As1 Br1 Mg2 (No. 160) (at 6 GPa) was studied in HSE06@PBE, where its calculated smallest direct gap equals 1.040 eV. Within hybrid DFT (HSE06), Al2 P1 Sb1 (No. 160) (+1% (0001) biaxial strain) is found to have a calculated smallest direct gap of 1.026 eV. In experiments on Mg1 O2 Zn1 (alloy, P63mc), the band gap is 4.5 eV (film). Within hybrid DFT (HSE06), Mg1 O2 Zn1 (No. 65) (initial structure: Cmmm, form 1) is found to have a calculated smallest direct gap of 3.652 eV. Within BLYP, a 2D sheet of Pt1 S4 Sn1 (uniaxial ε = +2% along the shortest lattice translation) is found to have a calculated smallest direct gap of 1.587 eV. C1 S1 Sc2 (No. 156) ((0001)-plane biaxial strain: -2.25%, cell clamped out of plane) was studied in DFT-PBE, where its calculated smallest direct gap equals 1.202 eV. Within vdW-DF2, K6Si2O7 (P21/c) (+4.5% biaxial strain in the (100) plane) is found to have a calculated smallest direct gap of 3.249 eV. Ga3 In1 P4 (No. 115) was studied in GW (G0W0@PBEsol), where its calculated smallest direct gap equals 1.962 eV. Li5 O5 Sb1 (No. 12) (under uniaxial strain of +3% in the [001] direction) was studied in HSE06@PBE, where its calculated smallest direct gap equals 4.994 eV. C10 Ge7 Si1 Sn2 (No. 5) (+2.25% shear deformation between [100] and [001]) was studied in hybrid DFT (HSE06), where its calculated smallest direct gap equals 2.124 eV. CaSnPbCl6 (P312) was studied in optB88-vdW, where its calculated smallest direct gap equals 2.897 eV. Within GLLB-SC, YAlO3 (Imma) (-1.5% uniaxial strain along [100]) is found to have a calculated smallest direct gap of 7.756 eV. Measurements on unstrained MgO (Fm-3m) find a band gap of 7.77 eV (reflectance). Within DFT-PBEsol, MgO (magnesia) (+1.6% (111) biaxial strain) is found to have a calculated smallest direct gap of 4.257 eV. Within hybrid DFT (HSE06), a 2D sheet of HfSe2 (hafnium diselenide) (at the lattice parameters of HfS2) is found to have a calculated smallest direct gap of 2.060 eV. Within hybrid DFT (HSE06), MgS (magnesium sulphide) (No. 186) is found to have a calculated smallest direct gap of 4.566 eV. Within optB88-vdW, In1 S1 Sb1 Te2 (No. 160) (at the lattice parameters of BiSbSTe2) is found to have a calculated smallest direct gap of 0.353 eV. Ga4 S3 Se1 (No. 156) was studied in PBE+D3(BJ), where its calculated smallest direct gap equals 1.378 eV.